| formula | symmetry | system | method | remark | result | observed |
|---|---|---|---|---|---|---|
| AlGa$_2$As$_3$ | #115 | P$\bar{4}$m2 chemical order, 22% hetero-pairs | MACE-MPA-0+D3(BJ) (machine-learned potential) | - | heat of formation -0.36 eV atom⁻¹ | - |
| In$_3$NPAs | #156 | - | PET-OMAD-S (machine-learned potential) | - | C44 23.93 GPa; Poisson's ratio (Hill) 0.330; Vickers hardness H$_V$ from an empirical formula 4.149 GPa; polycrystalline longitudinal elastic wave velocity v$_l$ 4.375 km s⁻¹; transverse acoustic velocity v$_T$ in polycrystalline form 2.205 km s⁻¹; Debye temperature derived from elastic moduli 259.8 K | - |
| GaN | - | -3% (11$\bar{2}$0) biaxial strain | Stillinger-Weber (force field) | - | wavenumber of the lowest-lying optical phonon at the Brillouin zone centre (negative if imaginary) 172.9 cm⁻¹ | - |
| 4H-CdI2 | P63mc | - | HSE06 | - | calculated VBM–CBM gap 3.06 eV | band gap 3.2 eV (an indirect gap, at an unstated temperature, by optical absorption, on a single crystal) |
| Pb2ZrTiO6 | R3m | -1% biaxial strain in the (0001) plane | LDA | - | calculated E$_g$^dir 2.731 eV | - |
| AlGaP$_2$ | #156 | at the lattice parameters of GaAlAs$_2$ | PBEsol | - | wavenumber of the lowest-lying optical phonon at the Brillouin zone centre (negative if imaginary) 99.66 cm⁻¹ | - |
| NbTaO$_5$ | #25 | under uniaxial strain of -0.5% in the [001] direction | SevenNet-0+D3(BJ) (machine-learned potential) | doubtful | volume per atom 12.7 A^3/atom | - |
| Ba4Ti3O10 | Cmce | - | LDA | - | calculated E$_g$^dir 2.015 eV | - |